Computed values

Q: What does LDA give for tetragonal Ca2TiRuO6 (P4/mmm)?
A: The density of states within about 0.2 eV of the Fermi level is 0.314 states/eV per atom, the shear modulus (Hill average) is 94.81 GPa, the Young's modulus (Hill average) is 248.0 GPa, the elastic constant C11 is 326.5 GPa, the elastic constant C12 is 185.3 GPa and the elastic constant C13 is 118.2 GPa.

Task: estimate the PBEsol result for tetragonal Sr2HfNbO6 (P4/mmm).
Answer: density of states within about 0.2 eV of the Fermi level 0.254 states/eV per atom

Q: What does WC give for orthorhombic FeB (iron monoboride) (Pnma) (uniaxial strain ∥ [010]: -2.4%)?
A: The density of states within about 0.2 eV of the Fermi level is 0.744 states/eV per atom, the spin polarisation near the Fermi level is -75.51 % and the largest spin moment on one atom is 1.198 μB.
As measured, unstrained FeB (Pnma) has an ordered moment of 1.1 μB (for Fe, 4 K, magnetisation).

Task: estimate the PBEsol result for orthorhombic Pt3Zn3SnSb (Pmm2).
Answer: density of states within about 0.2 eV of the Fermi level 0.302 states/eV per atom

Q: What does r²SCAN+rVV10 give for rhombohedral MoCl (R-3m)?
A: The density of states within about 0.2 eV of the Fermi level is 0.896 states/eV per atom and the mean Fermi velocity is 2.770 10⁵ m/s.

Q: What does PBE give for face-centered cubic palladium?
A: The density of states within about 0.2 eV of the Fermi level is 2.113 states/eV per atom and the mean Fermi velocity is 2.925 10⁵ m/s.

Q: What does LDA give for hexagonal GaAs (gallium arsenide) (P6_3/mmc)?
A: The density of states within about 0.2 eV of the Fermi level is 0.410 states/eV per atom, the mean Fermi velocity is 8.696 10⁵ m/s, the shear modulus (Hill average) is 21.64 GPa, the Young's modulus (Hill average) is 59.76 GPa, the energy relative to the zinc blende structure is 314.8 meV/atom and the Poisson's ratio (Hill average) is 0.381.
In experiments on GaAs (F-43m), the shear modulus is 46.6 GPa and the Young's modulus is 119 GPa (single crystal). In experiments on GaAs (sphalerite, F-43m), the Poisson's ratio is 0.29.

Task: estimate the r²SCAN result for monoclinic MnRuP2 (P2_1/m) (biaxially strained by -1.5% in the (100) plane).
Answer: density of states within about 0.2 eV of the Fermi level 0.370 states/eV per atom

Task: estimate the PBE result for trigonal TiMoSe3Te (P3m1).
Answer: density of states within about 0.2 eV of the Fermi level 0.308 states/eV per atom

Task: estimate the PBE result for tetragonal CoCuAl2 (P4/mmm) (uniaxial strain ∥ [100]: +0.75%).
Answer: density of states within about 0.2 eV of the Fermi level 0.358 states/eV per atom, mean Fermi velocity 6.048 10⁵ m/s, spin polarisation near the Fermi level 1.14 %, largest spin moment on one atom 0.537 μB, energy relative to the unstrained cell 0.264 meV/atom and uniaxial stress, positive in tension 0.947 GPa

Task: estimate the PBE result for orthorhombic FeCoAs2 (Pmn2_1) (remark: doubtful).
Answer: density of states within about 0.2 eV of the Fermi level 0.346 states/eV per atom

Q: What does WC give for rhombohedral NbMoCN (R3m) ((0001) biaxial strain, ε∥ = -3%, ε⊥ = 0)?
A: The density of states within about 0.2 eV of the Fermi level is 0.419 states/eV per atom, the mean Fermi velocity is 5.507 10⁵ m/s, the energy relative to the unstrained cell is 47.25 meV/atom and the mean in-plane stress, positive in tension is -23.96 GPa.

Q: What does LDA give for Nb4AsP3 (C2) (+3% shear strain between [001] and [010]) (remark: doubtful)?
A: The density of states within about 0.2 eV of the Fermi level is 0.111 states/eV per atom.

Q: What does PBEsol give for TaNbAsP (Imm2) (-2% biaxial strain in the (001) plane)?
A: The density of states within about 0.2 eV of the Fermi level is 0.166 states/eV per atom.

Task: estimate the r²SCAN result for hexagonal Cd4As2Se (P-6m2).
Answer: density of states within about 0.2 eV of the Fermi level 0.067 states/eV per atom

Q: What does PBE give for δ-niobium nitride?
A: The density of states within about 0.2 eV of the Fermi level is 0.501 states/eV per atom.

Q: What does BLYP give for trigonal CrMoN2 (P3m1) (biaxially strained by -1.5% in the (0001) plane)?
A: The density of states within about 0.2 eV of the Fermi level is 0.516 states/eV per atom.

Q: What does r²SCAN+rVV10 give for trigonal ZrTe2 (zirconium ditelluride) (P-3m1) (lattice fixed to that of RhTe2)?
A: The density of states within about 0.2 eV of the Fermi level is 0.334 states/eV per atom and the mean Fermi velocity is 4.629 10⁵ m/s.

Task: estimate the AM05 result for cubic LiPdGa2 (Fm-3m) (biaxially strained by +0.8% in the (001) plane).
Answer: density of states within about 0.2 eV of the Fermi level 0.236 states/eV per atom, mean Fermi velocity 10.48 10⁵ m/s, energy relative to the unstrained cell 0.336 meV/atom and mean in-plane stress, positive in tension 0.395 GPa

Q: What does r²SCAN give for L10 NiFe?
A: The density of states within about 0.2 eV of the Fermi level is 0.569 states/eV per atom, the mean Fermi velocity is 5.226 10⁵ m/s, the spin polarisation near the Fermi level is -50.93 % and the largest spin moment on one atom is 2.844 μB.
Experimentally, NiFe (alloy, Fm-3m) has an ordered moment of 2.6 μB (for Fe, neutron diffuse scattering).

Task: estimate the r²SCAN result for cubic SiIn (F-43m).
Answer: density of states within about 0.2 eV of the Fermi level 0.684 states/eV per atom and mean Fermi velocity 6.958 10⁵ m/s

Task: estimate the PBE result for rhombohedral CuGaO2 (copper gallium oxide) (R3m).
Answer: density of states within about 0.2 eV of the Fermi level 0.382 states/eV per atom and mean Fermi velocity 1.747 10⁵ m/s

Q: What does WC give for L1₂-ordered Pt3Ag ((110) biaxial strain, ε∥ = +1.5%, ε⊥ = 0)?
A: The density of states within about 0.2 eV of the Fermi level is 0.917 states/eV per atom.

Task: estimate the PW91 result for a 2D sheet of Al2TeI2.
Answer: density of states within about 0.2 eV of the Fermi level 0.321 states/eV per atom